compound, symmetry, measured, functional, volume [Å³ per atom]
GaAl2Sb3, P3m1, -, PET-MAD-S 1.6 (machine-learned potential), 29.3
zinc blende cadmium sulfide, -, volume 24.81 Å³/atom (diffraction), PET-OMat-S (machine-learned potential), 26.1